Simulation summary

When Li3SrAlO4 (P1) is calculated with r2SCAN+rVV10, the ρ_calc is 3.42 g/cm³, the E_compound − E_competing phases is 21 meV per atom and the cohesive energy (E_coh) is 5.11 eV per atom.

We ran r2SCAN+rVV10 on Cd(NH3)2Cl2 (Cmm2) and found that its average volume per atom is 11.8 Å3/atom.

When Ba2Mg(BO3)2 (R-3m) is calculated with r2SCAN, the ρ_calc is 5.05 g/cm³, the E_compound − E_competing phases is -32 meV per atom and the cohesive energy (E_coh) is 6.22 eV per atom.

We ran r2SCAN on Zr2Ir9Pt4Al5(115) surface (P4/mmm) and found that its surface energy γ is 2.08 J/m^2.

We ran VASP (mBJ) on 20 um 2H-Al3GaN4 with 4E15/cm3 doping and found that its voltage at breakdown is 11000 V, its peak electric field at breakdown is 6.37 MV/cm, its log10(J_tunnel) at VBR is -8.51 A/cm², its field at which the electron ionization coefficient α equals 10⁴ cm⁻¹ is 6.60 MV/cm and its electron drift velocity at breakdown is 0.695 10⁷ cm/s.

When B1 ZrC(100) surface is calculated with r2SCAN+rVV10, the work function Φ is 4.17 eV. Experimentally, ZrC (Fm-3m) has a work function of 3.8 eV.

When AlGaIn2Sb4 strained by −2% is calculated with golden rule with model ε(q) on k·p from HSE with spin-orbit coupling, exact exchange interpolated by composition, the direct hole Auger coefficient Cp (log10) is -29.65 cm⁶/s.

When the H3CO–Si(NH)(O)–O–Si–CCH dimer configuration under an applied strain of +1% is calculated with VASP (PBE, half hole), the O 1s chemical shift is 0.32 eV and the 2p core-level shift (CLS) of the right-hand silicon atom is 1.45 eV.

When CaDy4Pd2Bi (I4/mcm) is calculated with r2SCAN, the ρ_calc is 8.87 g/cm³, the E_compound − E_competing phases is 54 meV per atom and the density of states at the Fermi level is 0.80 per eV per atom.

We ran r2SCAN on Nb20Al4Sn12O (P-62m) (no spin) and found that its average volume per atom is 18.4 Å3/atom.

We ran r2SCAN on a neutral missing O atom (v(O)) in Ruddlesden-Popper Sr2FeO4 (in the oxygen-rich limit) and found that its formation energy is 2.33 eV.

When Ni3GaBi2 (R-3m) is calculated with r2SCAN, the compression modulus is 110 GPa.

We ran our DFT code (PBEsol) on Si: the Si(001) surface with 1 C, 1 Ge and 1 H added, structure 1d4b38 and found that its energy relative to the starting structure is -3.35 eV.

We ran r2SCAN on LiAlW2O8 (C2/c) and found that its average volume per atom is 10.3 Å3/atom.

When GaPO4 with the CAN topology at 290 K and 8 bar is calculated with PBE-D3(BJ), the ΔE vs. quartz is 10.3 kJ/mol per T.

When KTaN2 (P4/nmm) is calculated with r2SCAN, the magnetic moment is 0.00 μB per atom.

When LiTmS2 (P4/mmm) is calculated with r2SCAN, the ρ_calc is 5.14 g/cm³ and the E_compound − E_competing phases is 85 meV per atom.

We ran r2SCAN on K3ScV2O8 (P-3m1) and found that its average volume per atom is 15.2 Å3/atom. In the lab, it shows a volume of 15.36 Å³/atom (293 K, diffraction).

We ran r2SCAN on BeSiN2 (Pna21) (remark: without LO-TO splitting) and found that its maximum zone-center phonon frequency (no LO-TO splitting) is 1078 1/cm.

We ran r2SCAN+rVV10 on BaBePH(11-20) surface (P3m1) and found that its surface energy γ is 0.72 J/m^2.

We ran r2SCAN+rVV10 on BaSb2F12 (P-1) and found that its ρ_calc is 4.86 g/cm³, its E_compound − E_competing phases is -52 meV per atom and its cohesive energy (E_coh) is 4.17 eV per atom.

When β-TeO2 (Pbca) is calculated with r2SCAN+D4, the magnetic moment is 0.00 μB per atom.

When Ca2MgSb2 (Pnma) is calculated with r2SCAN+rVV10, the ρ_calc is 3.93 g/cm³, the E_compound − E_competing phases is -13 meV per atom and the cohesive energy (E_coh) is 3.43 eV per atom.

We ran r2SCAN on Ca3MgV2O9 (P-3c1) and found that its average volume per atom is 11.0 Å3/atom.

We ran r2SCAN+rVV10 on RaSeS (C2/m) and found that its average volume per atom is 31.8 Å3/atom.

When UWO6 (R-3) is calculated with HSE06, the calculated lowest direct bandgap is 3.30 eV.

We ran PBEsol on Si-face 3C-SiC(111) with mixed Br/H/OLi termination (1/3 ML each) under −2.3% strain and found that its grafting energy E_graft is -0.853 eV per site.

We ran r2SCAN on LaIrAl(001) surface (P4/nmm) and found that its surface energy γ is 0.55 J/m^2.

We ran PBE on LaRhS (P213) and found that its average volume per atom is 21.0 Å3/atom.

We ran r2SCAN on ScBeSi (I41md) and found that its magnetic moment is 0.00 μB per atom.

We ran our DFT code (PBEsol) on In2O3: In2O3 with 1 N and 2 Sn added, and 2 In removed, in charge state +1, structure 31d8c6 and found that its energy relative to the starting structure is -0.17 eV.

We ran r2SCAN on ZrPtGe (F-43m) and found that its average volume per atom is 19.6 Å3/atom. Measurements on ZrPtGe (Pnma) find a volume of 16.91 Å³/atom (295 K, diffraction).